At the HSE06 level, CdZn3Hg2S5Se (Cm) shows a calculated VBM–CBM gap of 1.4 eV.

At the r2SCAN level, Mo3Si4C7 (R3m) shows a cell volume per atom of 11 Å^3/atom.

At the LDA level, FePtCu2 (P4mm) shows a mean density of states in a window of roughly ±0.2 eV centred on EF of 0.672 states/eV per atom, a mean magnitude of the group velocity on the Fermi surface of 4.125 10⁵ m/s, an electron spin polarization in an energy window around EF of -42.87 % and a largest on-site spin moment of 2.624 μB.

At the r2SCAN level, RuIn3 (P42/mnm) (+1.2% biaxial strain in the (110) plane) shows a cell volume per atom of 23 Å^3/atom.

At the Stillinger-Weber (force field) level, ordered Hg0.2Zn0.8S0.2Se0.8 (R3m) shows a Hill-averaged shear modulus GH of 26.33 GPa, a modulus of elasticity (Hill average) of 69.64 GPa, an elastic modulus C11 of 99.87 GPa, an elastic modulus C12 of 47.25 GPa, an elastic modulus C13 of 46.01 GPa and an elastic modulus C33 of 111.1 GPa.

According to revPBE0, Pb4HgS5 (R-3m) has a calculated Eg^dir of 1.684 eV.

At the HSE06 level, Ta4Mo3 (P6/mmm) (remark: doubtful: differences from other cells or methods may come from unequal k-meshes, smearings or other settings) shows a highest Γ-point phonon frequency of the simulation cell of 316.4 1/cm.

According to HSE06, Zr2GaBi3 (P-4m2) has a cell volume per atom of 24 Å^3/atom.

At the optB88-vdW level, BaPd2Si (R-3m) shows a heat of formation of -0.6 eV/atom.

At the PBEsol level, La4Sc2O9 (P3m1) (remark: without LO-TO splitting) shows a maximum zone-center phonon frequency (no LO-TO splitting) of 656 1/cm.

According to AM05, MgLa2GaN (P4/mmm) has a lowest q = 0 optical phonon frequency ν_opt (minus sign if imaginary) of 56.03 1/cm.

At the PBEsol level, rock salt AgCl (Fm-3m) (+1.6% uniaxial strain along [111]) shows a lowest q = 0 optical phonon frequency ν_opt (minus sign if imaginary) of 112.9 1/cm, an average high-frequency dielectric constant of 5.521, a polarization-averaged long-wavelength refractive index of 2.350 and an extraordinary minus ordinary refractive index of 0.020. As measured, unstrained AgCl (Fm-3m) has an electronic permittivity of 4 and a refractive index of 2 (infrared).